Calculated properties

Task: estimate the PBEsol result for Mn2CoIn (F-43m) (-1.5% biaxial strain in the (111) plane) (remark: not the ground state).
Answer: magnetic moment 1.87 Bohr magnetons per atom
When unstrained Mn2CoIn (F-43m) is measured, the saturation moment per atom is 0.475 μB (polycrystal, 5 K, SQUID).

Q: What does optPBE-vdW give for WAlS4 (Cmmm) (+3.6% shear strain between [100] and [001])?
A: The electronic density of states near the Fermi level (within about 0.2 eV) is 0.618 states/eV per atom, the strain energy per atom is 4.779 meV/atom and the tangential stress is 2.171 GPa.

Q: What does HSE06 give for AuAl3P4 (P3m1) (remark: without LO-TO splitting)?
A: The highest optical phonon frequency at Γ is 455 cm^-1.

Task: estimate the r2SCAN result for Pt2CdCu (P4/mmm).
Answer: volume per atom 15.2 Å³/atom

Q: What does r2SCAN give for YNbSe4 (C2/c) (-1% biaxial strain in the (010) plane)?
A: The strain energy per atom is 2.100 meV/atom and the mean in-plane stress σ∥ (positive = tensile) is -1.342 GPa.

Task: estimate the r2SCAN result for Y2PtCu (P4/mmm).
Answer: mass density 8.665 g/cc, mean nearest-neighbour distance 3.006 Å, lattice parameter along the a axis 4.894 Å, unit-cell edge length c 3.492 Å and average Pt-site bond length (8 nearest neighbors) 3.006 Å

Task: estimate the DD-r2SCANH result for LaBiO4 (I41/a) (on the lattice of LaSbO4).
Answer: calculated min. direct gap 3.483 eV

Task: estimate the GFN1-xTB (tight binding) result for Al4P2AsSb (Pmm2).
Answer: Hill-averaged shear modulus GH 28.51 GPa, isotropic Young's modulus in the Voigt–Reuss–Hill (VRH) scheme 75.32 GPa, Hill-averaged Poisson ratio 0.321, Vickers hardness HV from an empirical formula 4.305 GPa, isotropic aggregate VP 5.616 km/s and transverse wave speed cT in a polycrystalline solid 2.884 km/s